First-principles data

tetragonal FeMn4Rh (P4/mmm) by r2SCAN (remark: the magnetic order is undecided) → magnetization M 0.38 μ_B/atom
Re2CoB2 (Immm) by r2SCAN → magnetization M 0.00 μ_B/atom
hexagonal EuIn2P2 (P6_3/mmc) by r²SCAN+rVV10 (remark: the magnetic order is undecided) → magnetization M 1.40 μ_B/atom [experiment: saturation moment per atom = 1.408 μB (hexagonal layered Zintl phase, single crystal, magnetization)]
hexagonal CsNbSe3 (P6_3mc) by HSEsol → magnetization M 0.00 μ_B/atom
tetragonal Ba2BrF4Na (P4/mmm) by PBE → magnetization M 0.00 μ_B/atom
rhombohedral CrF6Fe (R-3) by r²SCAN+rVV10 → magnetization M 0.25 μ_B/atom
triclinic CsSb2Se4 (P-1) by r2SCAN → magnetization M 0.00 μ_B/atom
orthorhombic Cl8Cu2Na5 (Immm) by r²SCAN+rVV10 → magnetization M 0.07 μ_B/atom